Computed values

We ran PET-MAD-S 1.6 (machine-learned potential) on CaTiGa [P4/nmm] and found that its atomic volume is 23.0 A^3/atom.

We ran PET-OMat-S (machine-learned potential) on MgBe<sub>2</sub>Sb<sub>2</sub> (magnesium beryllium antimonide) [P-3m1] and found that its atomic volume is 20.4 A^3/atom.

We ran r2SCANh on ordered In<sub>0.5</sub>Al<sub>0.5</sub>P<sub>0.75</sub>Sb<sub>0.25</sub> [R3m] and found that its atomic volume is 25.0 A^3/atom.

When ordered Hf<sub>0.2</sub>Zr<sub>0.8</sub> [Immm] is calculated with r²SCAN, the atomic volume is 22.9 A^3/atom.

We ran r²SCAN on β-Cu<sub>2</sub>HgI<sub>4</sub> (under uniaxial strain of -3% in the [001] direction) and found that its atomic volume is 33.1 A^3/atom. Experiment gives unstrained Cu2HgI4 (I-42m) a volume of 32.45 Å³/atom (diffraction).

We ran PBEsol on Ga<sub>5</sub>N<sub>2</sub>As<sub>3</sub> [R3m] (under 3 GPa) and found that its atomic volume is 17.3 A^3/atom.

When WAs<sub>2</sub> (tungsten arsenide) [C2/m] (+0.5% isotropic strain within the (001) plane) is calculated with PBEsol, the atomic volume is 16.8 A^3/atom.

When BaAuZn2 [R-3m] is calculated with r2SCAN+SOC, the atomic volume is 24.9 A^3/atom.

We ran PBEsol+D3(BJ) on ordered KMg<sub>0.5</sub>Cd<sub>0.5</sub>As [P-4m2] and found that its atomic volume is 25.0 A^3/atom.

When YTiC (yttrium titanium carbide) [P4/nmm] is calculated with MACE-MPA-0 (machine-learned potential), the atomic volume is 17.4 A^3/atom.

When KLiZnO<sub>2</sub> (potassium lithium zinc oxide) [P3m1] is calculated with TM, the atomic volume is 12.6 A^3/atom.

When 2H delafossite AgInO<sub>2</sub> is calculated with vdW-DF3-opt2, the atomic volume is 14.9 A^3/atom. As measured, AgInO2 (R-3m) has a volume of 14.63 Å³/atom (diffraction).

We ran r2SCAN+D3(BJ) on CaN2Cl2 [C2/m] (+0.8% biaxial strain in the (001) plane) and found that its atomic volume is 26.0 A^3/atom.

We ran LDA on POF [P21] and found that its atomic volume is 13.2 A^3/atom.

When Al<sub>3</sub>N<sub>2</sub>As [P6<sub>3</sub>mc] is calculated with PBEsol, the atomic volume is 13.8 A^3/atom.

When Ga<sub>3</sub>InNAs<sub>3</sub> [Pmm2] is calculated with PET-OMat-S (machine-learned potential), the atomic volume is 21.5 A^3/atom.

We ran PBEsol on Mg<sub>3</sub>Cu<sub>2</sub>In intermetallic [P4/mmm] and found that its atomic volume is 17.5 A^3/atom.

When SrTeO4 [P2/c] is calculated with r²SCAN, the atomic volume is 14.6 A^3/atom. Experiment gives SrTeO4 (Pbcn) a volume of 15.40 Å³/atom (295 K, diffraction).

We ran PBEsol on Mg<sub>2</sub>SiSeS<sub>3</sub> [P1] and found that its atomic volume is 22.5 A^3/atom.

We ran PBEsol on Cu<sub>2</sub>GaBTe<sub>4</sub> [I-4] (under uniaxial strain of +1% in the [100] direction) and found that its atomic volume is 23.9 A^3/atom.

When MnFe intermetallic [P4/mmm] is calculated with LDA, the atomic volume is 9.8 A^3/atom.

We ran PBEsol on AuIn<sub>3</sub>As<sub>2</sub>Te<sub>2</sub> [P-4m2] and found that its atomic volume is 30.4 A^3/atom.

When tetragonal cesium cadmium thallium fluoride (CsCdTlF₄) [I4mm, No. 107] is calculated with PBEsol, the atomic volume is 19.9 A^3/atom.

We ran rVV10 on La<sub>2</sub>InSbTe<sub>6</sub> [Cm] and found that its atomic volume is 37.6 A^3/atom.

We ran HSE06 on TiNiPt<sub>5</sub> intermetallic [P4/mmm] and found that its atomic volume is 15.6 A^3/atom.

When YScCu<sub>2</sub>Ga<sub>2</sub> intermetallic [P-3m1] (under 3 GPa) is calculated with vdW-DF-cx, the atomic volume is 17.0 A^3/atom.

When Lu<sub>2</sub>Pd<sub>2</sub>PBiO<sub>2</sub> [P4mm] is calculated with r²SCAN, the atomic volume is 18.0 A^3/atom.

We ran r²SCAN on MgPtPdSn intermetallic [F-43m] and found that its atomic volume is 16.7 A^3/atom.

We ran SG4 on CsN<sub>3</sub> (cesium nitride) [R-3m] and found that its atomic volume is 27.8 A^3/atom.

We ran r²SCAN on Ag<sub>2</sub>BeSe<sub>4</sub>Ti [I-4, No. 82] (at 3 gigapascals) and found that its atomic volume is 22.3 A^3/atom.

We ran PBEsol on W5Mo4 [I4/mmm] (at 2.5 GPa) and found that its atomic volume is 15.4 A^3/atom.

When orthorhombic Cu<sub>2</sub>ZnSiS<sub>4</sub> (under 10 GPa) is calculated with PBEsol, the atomic volume is 16.0 A^3/atom. Measurements on Cu2ZnSiS4 (Pmn21) at ambient pressure find a volume of 18.26 Å³/atom (296 K, diffraction).